crystal, symmetry, case, theory, remark, atomic volume [Å3/atom], measured
cubic MnS (manganous sulfide), Fm-3m, -, GGA-PBEsol, not the ground state, 15.3, volume = 17.82 Å³/atom (diffraction)
cubic Te (tellurium), Pm-3m, (001) plane strained biaxially by -2%, DFT-LDA, -, 30.1, unstrained Te (P3221): volume = 33.77 Å³/atom (diffraction)
pyrochlore cadmium niobate, -, -, GGA-PBEsol, -, 12.7, volume = 12.67 Å³/atom (diffraction)
simple cubic elemental antimony, -, -, MACE-MPA-0 (machine-learned potential), -, 30.0, volume = 31.55 Å³/atom (diffraction)
orthorhombic ordered SrZr0.5Ti0.5O3, Pmm2, -, GGA-PBE, -, 13.4, -
trigonal Cu2InScO4, P312, -, MACE-MPA-0+D3(BJ) (machine-learned potential), -, 13.5, -
trigonal Mg6S5Se, P3m1, -, PET-MAD-S 1.6 (machine-learned potential), -, 23.3, -
tetragonal RbN2, I4/mmm, -, GGA-PBEsol, -, 20.9, -
monoclinic NbWMo2, Pm, (001) plane strained biaxially by +3%, PET-OMAD-S (machine-learned potential), -, 16.4, -
indium monoantimonide-I, -, -, MACE-MPA-0 (machine-learned potential), -, 36.1, volume = 33.85 Å³/atom (diffraction)
tetragonal YBaCuFeO5, P4mm, +1.5% uniaxial deformation along [001], DFT-LDA, -, 12.1, -
trigonal SnC5, P3m1, -, r²SCAN, -, 8.7, -
WMo3S8, Cm, +2% uniaxial strain along [010], PET-OMAD-S+D3(BJ) (machine-learned potential), -, 16.4, -
InAlO3, R32, -1.5% biaxial strain in the (11-20) plane, GGA-PBE, -, 10.7, -
alpha-caesium lead bromide, -, -3% uniaxial deformation along [110], GGA-PBEsol, -, 40.1, unstrained CsPbBr3 (Pm-3m): volume = 40.45 Å³/atom (diffraction)
monoclinic ordered Rb0.4K0.6Cl, C2/m, (010) plane strained biaxially by +2.4%, SevenNet-0 (machine-learned potential), -, 30.6, -
cubic AgSn2, Fm-3m, -, MACE-MPA-0 (machine-learned potential), -, 26.5, -
WS2, P63/mmc, at 1 GPa, MACE-MPA-0+D3(BJ) (machine-learned potential), -, 17.6, WS2 (P63/mmc) at ambient pressure: volume = 17.68 Å³/atom (diffraction)
rhombohedral MnVN2, R-3m, -1% uniaxial deformation along [11-20], MACE-MPA-0 (machine-learned potential), -, 8.3, -
cubic VTiO3, Pm-3m, external pressure of 4 GPa, GGA-PBEsol, -, 10.7, -
hexagonal Sn3P4, P6_3/m, -, GGA-PBE, -, 30.3, -
stishovite (SiO2), P42/mnm, -, r²SCAN, -, 7.8, volume = 7.75 Å³/atom (diffraction)
monoclinic NiMo, P2/m, -, GGA-PBEsol, -, 12.9, -
InGaSeTe, P-6m2, -, optB88-vdW, -, 31.4, -
SnSi2GeO8, C2, +3.6% uniaxial strain along [010], GGA-PBEsol, -, 15.7, -
Ta3Nb2C5, R-3m, -1% biaxial strain in the (0001) plane, GGA-PBE, -, 11.1, -
cubic ordered Sc0.75In0.25N, Pm-3m, external pressure of 5 GPa, MACE-MPA-0 (machine-learned potential), -, 11.5, -
PtTe, P42/mmc, -, r²SCAN, -, 26.6, PtTe (P63/mmc): volume = 19.93 Å³/atom (diffraction)
rhombohedral ordered CdS0.2Se0.8, R-3m, -, GGA-PBE, -, 23.4, -
Pb3C2Ge, P63mc, -, GGA-PBEsol, -, 22.4, -
orthorhombic LaHfNO2, Pmma, -, GGA-PBE, -, 14.3, -
monoclinic Sr3Nb2S7, C2/m, external pressure of 1 GPa, r²SCAN, -, 23.4, -